Computed values

Formula & Symmetry & System & Theory & Remark & Result & experiment \\
\hline
MnAu & #221 & - & MACE-MPA-0 (machine-learned potential) & - & highest zone-center phonon frequency of the computed cell 169.6 cm⁻¹ & - \\
Ba2TiSnO6 & P4/mmm & at 8 GPa & DFT-PBEsol & - & unit-cell parameter a 5.635 Å; c 4.001 Å; mass density 7.023 g cm⁻³; mean nearest-neighbour distance 2.132 Å; smallest first-neighbour distance of barium 2.817 Å; maximum distance from Ba to its first-shell neighbors 2.824 Å & - \\
TaZrN2 & #164 & - & MACE-MPA-0 (machine-learned potential) & - & wavenumber of the lowest-lying optical phonon at the Brillouin zone centre (negative if imaginary) 94.60 cm⁻¹ & - \\
CsTe2O6 & #227 & - & DFT-r2SCAN & - & mean atomic volume 16 Å^3/atom & volume 15.27 Å³/atom (233 K, diffraction) \\
NbZrPb2O6 & #99 & +2.4% biaxial strain parallel to (001), zero out-of-plane strain & DFT-r2SCAN & - & average DOS within approximately ±0.2 eV of the Fermi level 0.257 states/eV per atom; strain energy 14.68 meV/atom; direction-averaged in-plane stress σ_ip (positive for tension) 6.877 GPa & - \\
Mo3WS6Se2 & #187 & - & GFN1-xTB (tight binding) & doubtful: it relaxed to a cell whose proportions differ from the given one's by over 8% & average electron effective mass 0.81 m_e & - \\
ThCr2Si2-type Rh2BaAs2 & - & - & rSCAN & - & average DOS within approximately ±0.2 eV of the Fermi level 0.671 states/eV per atom & - \\
Ti2ZrHfN4 & #47 & - & DFT-r2SCAN & - & wavenumber of the lowest-lying optical phonon at the Brillouin zone centre (negative if imaginary) 104.2 cm⁻¹ & - \\
Se (selenium) & #152 & [0001]–[11-20] shear strain: +1.2% & PBE+D3(BJ) & - & calculated band gap 0.4 eV & unstrained Se (P3121): band gap 1.74 eV \\
InNaO & P4/mmm & - & DFT-PBE & - & average DOS within approximately ±0.2 eV of the Fermi level 0.220 states/eV per atom; ⟨v_F⟩ 5.291 10⁵ m/s; Hill shear modulus 33.62 GPa; aggregate Young's modulus Y (VRH) 80.43 GPa; elastic constant C11 67.14 GPa; elastic constant C12 15.59 GPa & - \\
AlNi6Fe & #123 & - & EAM (force field) & - & wavenumber of the lowest-lying optical phonon at the Brillouin zone centre (negative if imaginary) 121.8 cm⁻¹ & - \\
LaAlO3 & Imma & - & GW (G0W0 from PBE) & - & calculated E_g^dir 5.394 eV & LaAlO3 (R-3c): band gap 5.6 eV (single crystal, optical measurement) \\